Computed values

KAgBr2 (P-3m1) by GGA-PBEsol -> effective mass of electrons 0.29 m₀
Mg2Zn3O5 (Cm) by GGA-PBEsol -> length of lattice vector a 10.71 Å, cell parameter along the b axis 3.239 Å, c-axis length 7.879 Å
B2 CsCl (1 1 0) surface, d_slab = 11.5 Å by GGA-PBEsol -> EA 0.96 eV
CdI2-type MgI₂, ultrathin sheet, 1L by DFT-LDA -> ionization potential (IP) 6.30 eV
CeAgZnAs₂ (P3m1), neutral antisite silver on the arsenic sublattice (Ag_As) (4-fold site), cell size N_atoms = 30 by GGA-PBE (remark: doubtful: the moment doesn't fit the electron count, so bands are partly filled on this k-mesh) -> calculated HOMO-LUMO gap 0.000 eV
ordered GeTe₀.₆₂₅Se₀.₃₇₅, ultrathin sheet by GGA-PBE -> hole eff. mass (directional harmonic avg.) 0.203 m₀, E_mix (reference: GeTe and GeSe sheets of the same type) 6.444 meV/atom
Bi₃Sb₃Se₂STe₆, ultrathin sheet by GGA-PBE (remark: doubtful) -> ionization potential (IP) 4.92 eV
alpha-GeS, ultrathin sheet, 3-layer by r²SCAN+rVV10 -> ionization potential (IP) 5.12 eV [experiment: GeS (orthorhombic layered, Pnma): ionisation energy = 5.74 eV (XPS)]
HfTe₂ (P-3m1), ultrathin sheet, 2-layer by DFT-LDA -> work function 4.96 eV
6H-ZnS (10-10) surface (P6₃mc), d_slab = 7.8 Å by GGA-PBE -> mean nearest-neighbour (NN) spacing 2.238 Å, z_max − z_min of the slab's atomic positions 7.184 Å, shortest interatomic distance d_min 2.098 Å
PbBi, (110) thin film, approx. thickness: 12 Å, orientation: {100} (parent cubic basis), substitution: Ga for outermost Pb by GGA-PBEsol -> mean nearest-neighbour (NN) spacing 3.270 Å, z_max − z_min of the atomic positions 9.186 Å, nearest-neighbour separation between a substitutional atom and the host film 3.230 Å
zinc-blende BP (F-43m), silicon-for-phosphorus substitution (Si_P), 1 out of 27 by GGA-PBEsol (remark: doubtful) -> total magnetic moment per cell 0.000 Bohr magnetons, largest local spin magnetic moment μ_spin 0.000 Bohr magnetons
BiRuAl₂O₆ (R3), manganese-for-aluminum substitution (Mn_Al) (site 2 of 2), 12.5% Mn-doped by vdW-DF-cx -> total magnetic moment per cell 5.904 Bohr magnetons, largest local spin magnetic moment μ_spin 2.723 Bohr magnetons
ε-TiO (10-10) surface, d_slab = 11.6 Å by GGA-PBE -> work function 3.63 eV [experiment: TiO (phase not stated): work function = 4.7 eV (photoemission spectroscopy)]
PtLiAgH₂ (C2/c) by GGA-PBEsol (remark: doubtful: the cell and its end members may not have kept one structure) -> mixing enthalpy with respect to Immm PtAg₂H₂ and Immm PtLi₂H₂ -1.598 meV/atom
W2Mo (I4/mmm) by GGA-PBE -> DOS within ~0.2 eV of E_F 0.512 states/eV per atom